First-principles data

## La₃TiSb₅ in P6₃/mcm, Zr-for-Ti substitution (Zr_{Ti}), site fraction 1/4
PBEsol results
near-Fermi-level density of states (DOS, window half-width ≈ 0.4 eV): 0.369 states/eV per atom

## In4Al3As4Sb3 in R3m, neutral Al vacancy (next to 1 As and 3 Sb), 42-atom cell
r²SCAN results
remark: doubtful
net μ_spin per cell: 0.134 Bohr magnetons
largest local spin magnetic moment μ_spin: 0.196 Bohr magnetons

## ordered Rb₂MgI₀.₅Cl₀.₅Br₃ in C2/m
PBEsol results
cell volume per atom: 34.3 Å^3/atom

## Fe₂Pd₆Cu in Fmmm, (1 0 0) surface, 5.8 Å thick
r²SCAN results
near-Fermi-level density of states (DOS, window half-width ≈ 0.2 eV): 0.583 states/eV per atom
largest local spin magnetic moment μ_spin: 3.615 Bohr magnetons

## ordered In₀.₅Ga₀.₅Sb in Pmc2₁
HISS results
average electron effective mass: 0.04 m_e
measured: In0.5Ga0.5Sb (alloy, F-43m): electron mass = 0.065 m_e (polycrystal, 1.2e+19 carriers per cm³, 300 K, n-type, infrared reflectivity)

## Ir₂O₂F₃, slab cut parallel to the (001) plane, thickness ≈ 11 Å, indices referred to the ordered cell, Cl substituted for the outermost F
PBEsol results
remark: doubtful: the cells may be in different spin or electronic states, so their differences needn't come from the stated change
near-Fermi-level density of states (DOS, window half-width ≈ 0.2 eV): 0.493 states/eV per atom

## ordered GeS₀.₅Se₀.₅ in P2₁/c, 2D sheet, 1L nanosheet
HSE12 results
calculated direct band gap: 2.215 eV
measured: bulk GeS0.5Se0.5 (alloy, Pnma): smallest direct gap = 1.38 eV (polarised absorption and photoreflectance)

## In₅GaP₄As₂ in P-4m2, neutral vacant In site (Va_{In}) (next to 4 As), 24-atom supercell, referenced to the pure elements
r2SCAN+SOC results
remark: doubtful: it includes the strain energy of another functional's geometry
formation energy: 3.93 eV